Simulation summary

Q: What does r²SCAN+rVV10 give for Ag2Br7Cs3 in I4/mmm?
A: The intensity reflection coefficient at 450 nm is 2 %, the intensity reflection coefficient at 550 nm is 5 %, the intensity reflection coefficient at 633 nm is 11 % and the intensity reflection coefficient at 650 nm is 13 %.

Q: What does r²SCAN give for Ca5LaTl6 in Cmmm?
A: The ρλ along the worst axis is 23.1 ×10⁻¹⁶ Ω m².

Task: estimate the r²SCAN shifted to the HSE06 gap result for Cs2O4RbRu in C2.
Answer: refractive index extrapolated to infinite wavelength 1.87, ε∞ 3.49, refractive index at a wavelength of 589 nm 1.98, double refraction at long wavelengths 0.108, birefringence at a wavelength of 589 nm 0.160 and direct optical absorption onset E_onset at 1 μm⁻¹ 2.48 eV

Task: estimate the r²SCAN result for Co4P2Sc in P42/mnm.
Answer: interband ε2 at 0.5 eV 51, interband ε2 at 0.75 eV 47, interband ε2 at 1 eV 43, interband ε2 at 1.25 eV 43, interband ε2 at 1.5 eV 32 and interband ε2 at 2 eV 20

Q: What does r²SCAN give for SrCu2As2 in P4/nmm?
A: The DOS at EF is 0.33 per eV per atom.

Q: What does HSE06 give for FeGe in I4/mmm?
A: The calculated band gap is 0.00 eV.
In experiments on FeGe (hexagonal kagome (CoSn type), P6/mmm), the band gap is 0 eV (metallic, no gap).

Task: estimate the r²SCAN result for Ag2Al4Ca3 in C2/m.
Answer: unscreened Drude plasma frequency ħω_p 3.62 eV, smallest principal Drude plasma energy ħω_p 2.82 eV, lowest-energy plasmon 11.93 eV, plasmonic quality factor −ε1/ε2 at 633 nm 0.66, αs (opaque sample) 38 % and visible light transmittance of a 10 nm film 28 %

Task: estimate the r²SCAN+U result for Ag2Mn3O12V3 in C2/c.
Answer: mean Bader atomic volume of silver 18.4 Å³, mean Bader atomic volume of manganese 9.1 Å³, mean Bader atomic volume of vanadium 7.3 Å³ and mean Bader atomic volume of oxygen 13.4 Å³

Task: estimate the r²SCAN result for Au2GdTh in Pmn21.
Answer: magnitude of the Gd spin magnetic moment with spin-orbit coupling 7.11 μB

Task: estimate the r²SCAN result for Ca2Ir2Mg3 in C2/m.
Answer: ρλ along the worst axis 27.2 ×10⁻¹⁶ Ω m²

Q: What does r²SCAN give for elpasolite AlF6K2Li?
A: The bulk modulus divided by modulus of rigidity is 1.83, the longitudinal sound velocity is 5.63 km/s, the shear sound velocity is 3.17 km/s, the Debye sound velocity vD is 3.53 km/s, the θ_Debye is 459 K and the κ_min is 1.3 W/m·K.

Q: What does r²SCAN+rVV10 shifted to the HSE06 gap give for BrMoSSe3 in P-1?
A: The refractive index extrapolated to infinite wavelength is 2.98, the ε∞ is 8.85, the refractive index at a wavelength of 589 nm is 3.48, the double refraction at long wavelengths is 0.516, the birefringence at a wavelength of 589 nm is 0.816 and the direct optical absorption onset E_onset at 1 μm⁻¹ is 2.22 eV.

Q: What does r²SCAN give for AsCaPRu2 in I4mm?
A: The mean imaginary part of the interband dielectric function from 800 to 2500 nm is 14.

Q: What does r²SCAN+rVV10 shifted to the HSE06 gap give for C12H34Cl6O14Tb2 in P-1?
A: The refractive index extrapolated to infinite wavelength is 1.64, the ε∞ is 2.68, the refractive index at a wavelength of 589 nm is 1.65, the double refraction at long wavelengths is 0.046, the birefringence at a wavelength of 589 nm is 0.047 and the Abbe value is 61.

Task: estimate the r²SCAN result for Ag2La4Ru in C2/m (remark: metallic, and in good metals electrons carry most of the heat).
Answer: bulk modulus divided by modulus of rigidity 3.33, longitudinal sound velocity 2.67 km/s, shear sound velocity 1.24 km/s, Debye sound velocity vD 1.39 km/s, θ_Debye 133 K and κ_min 0.30 W/m·K

Q: What does r²SCAN give for Ta3NiAl2N in Fd-3m?
A: The plasma frequency ωp is 1.64 eV, the vF,rms is 1.95 ×10⁵ m/s and the product of electrical resistivity ρ and carrier mean free path λ is 38.7 ×10⁻¹⁶ Ω m².

Task: estimate the r²SCAN result for ScCoNiAl in F-43m.
Answer: DOS at EF 0.37 per eV per atom

Task: estimate the r²SCAN result for Ca2Ag3Zn in Fmmm.
Answer: intensity reflection coefficient at 450 nm 76 %, intensity reflection coefficient at 550 nm 73 %, intensity reflection coefficient at 633 nm 69 % and intensity reflection coefficient at 650 nm 67 %

Q: What does r²SCAN give for NdNiSb2 in P4/nmm?
A: The unscreened Drude plasma frequency ħω_p is 3.86 eV, the smallest principal Drude plasma energy ħω_p is 2.21 eV, the lowest-energy plasmon is 15.62 eV, the plasmonic quality factor −ε1/ε2 at 633 nm is 0.06, the αs (opaque sample) is 42 % and the visible light transmittance of a 10 nm film is 35 %.

Task: estimate the r²SCAN result for Ir4Mg5Sn in C2/m.
Answer: Ir 5d orbital occupancy per atom 8.6, band center ε_5d − EF of occupied Ir states -2.38 eV, Sn 5s orbital occupancy per atom 1.4, band center ε_5s − EF of occupied Sn states -8.74 eV, Sn 5p orbital occupancy per atom 3.2 and band center ε_5p − EF of occupied Sn states -4.33 eV

Q: What does r²SCAN give for Ba2MgO6Pu in Fm-3m?
A: The calculated band gap is 0.75 eV.

Q: What does r²SCAN give for NpO4Pm in P4/mbm?
A: The M_tot (excl. 4f) is 2 μB per formula unit and the μ₀M (excl. 4f moments) is 0.29 T.

Task: estimate the r²SCAN result for F6Fr2Yb in P-62m.
Answer: magnitude of the Yb spin magnetic moment with spin-orbit coupling 1.10 μB

Q: What does r²SCAN give for Sc2Rh4Ir2C in I4/mmm?
A: The interband ε2 at 0.5 eV is 52, the interband ε2 at 0.75 eV is 40, the interband ε2 at 1 eV is 35, the interband ε2 at 1.25 eV is 21, the interband ε2 at 1.5 eV is 19 and the interband ε2 at 2 eV is 24.